Simulation summary

With DFT-PBEsol, we obtain for Ba2Cu3AgO4 in C2/m (under uniaxial strain of -2% in the [010] direction) a mean atomic volume of 16.4 Å³/atom.

With DFT-r2SCAN, we obtain for ordered Sn0.5Ge0.25Si0.25 in Fmm2 (under biaxial strain of -1% in the (100) plane) a mean atomic volume of 29.0 Å³/atom.

With DFT (LDA), we obtain for MnCuAl2 in P4/mmm a mean atomic volume of 12.3 Å³/atom.

Calculations on Hf4Sn2Bi5Sb in Fmm2 with DFT-r2SCAN yield a mean atomic volume of 25.5 Å³/atom.

With DFT-PBEsol, we obtain for K2SeS in P63mc a mean atomic volume of 31.0 Å³/atom.

Calculations on ordered Mg0.5Zn0.5S0.25Te0.75 in Pmm2 (under uniaxial strain of +1% in the [100] direction) with OFR2 yield a mean atomic volume of 27.7 Å³/atom.

Calculations on InSiO3 in P-31m with SevenNet-0 (machine-learned potential) yield a mean atomic volume of 14.0 Å³/atom.

Calculations on Mg2HfTiO6 in R3 with DFT-HSE06 yield a mean atomic volume of 10.7 Å³/atom.

With DFT-PBEsol, we obtain for CaAuC2 in Amm2 a mean atomic volume of 14.5 Å³/atom.

With DFT-r2SCAN, we obtain for ordered Cd0.5Hg0.5S in P-4m2 (at 4 gigapascals) a mean atomic volume of 24.2 Å³/atom.

With r2SCAN+D3(BJ)-ATM+SOC, we obtain for SrSbH in P21/m a mean atomic volume of 25.9 Å³/atom.

With r2SCAN+D3(BJ), we obtain for Sc2SSeTe in P21/m a mean atomic volume of 25.4 Å³/atom.

With OFR2, we obtain for TaPt2 in Cmcm (under uniaxial strain of +1.5% in the [100] direction) a mean atomic volume of 16.0 Å³/atom. In the lab, unstrained TaPt2 (Cmcm) shows a volume of 15.90 Å³/atom (diffraction).

With WC, we obtain for RbCl2 in I4/mmm a mean atomic volume of 34.5 Å³/atom.

With DFT-HSE06, we obtain for Ti2VSi3 in Amm2 (at 8 gigapascals) a mean atomic volume of 13.2 Å³/atom.

Calculations on C2BiO3 in C2/m (under biaxial strain of -0.8% in the (100) plane) with HSE06+D3 yield a mean atomic volume of 14.2 Å³/atom.

Calculations on LiRhNiIn in F-43m with MACE-MPA-0 (machine-learned potential) yield a mean atomic volume of 14.7 Å³/atom.

With BLYP, we obtain for Ba2Pd2SiGe5 in Amm2 a mean atomic volume of 23.7 Å³/atom.

With DFT-r2SCAN, we obtain for SrZnO2 in Pnma (at 12 GPa) a mean atomic volume of 12.2 Å³/atom. Experimentally, SrZnO2 (Pnma) at ambient pressure has a volume of 13.90 Å³/atom (diffraction).

With revTPSS, we obtain for Ta2Ru in I4/mmm a mean atomic volume of 16.3 Å³/atom.

Calculations on InGdPtGe2 in I-4m2 with SevenNet-l3i5 (machine-learned potential) yield a mean atomic volume of 20.6 Å³/atom.

Calculations on K2NaLiZn2Se4 in C222 with DFT-HSE06 yield a mean atomic volume of 25.0 Å³/atom.

With DFT-r2SCAN, we obtain for GaAl2B2P5 in R3m a mean atomic volume of 16.9 Å³/atom.

Calculations on ordered Zr0.5Ti2.5O in Imm2 with DFT-HSE06 (remark: doubtful: the cells may differ in a second way, such as a distortion that only some of them made, so their differences needn't come from the stated change) yield a mean atomic volume of 14.1 Å³/atom.

Calculations on MgWO4 in P21/c with r2SCANh+SOC yield a mean atomic volume of 26.7 Å³/atom. Measurements on MgWO4 (P2/c) find a volume of 10.98 Å³/atom (diffraction).

Calculations on Ti6PtSn2 in P-62m with HSEsol yield a mean atomic volume of 17.4 Å³/atom.

Calculations on Cs2NaWF6 in Fm-3m with DFT-r2SCAN yield a mean atomic volume of 17.1 Å³/atom.

Calculations on ordered Al0.75In0.25N in P-43m with DFT-PBEsol yield a mean atomic volume of 11.6 Å³/atom.

With HSE06+D3(BJ), we obtain for VNICl3 in P-1 a mean atomic volume of 25.1 Å³/atom.

Calculations on Na2TlPO4 in Imm2 with MACE-MPA-0 (machine-learned potential) yield a mean atomic volume of 15.9 Å³/atom.

With DFT-r2SCAN, we obtain for Sr2CaTe3 in P-3m1 a mean atomic volume of 36.0 Å³/atom.

With DFT-r2SCAN, we obtain for MgAuCuGa in F-43m a mean atomic volume of 15.4 Å³/atom.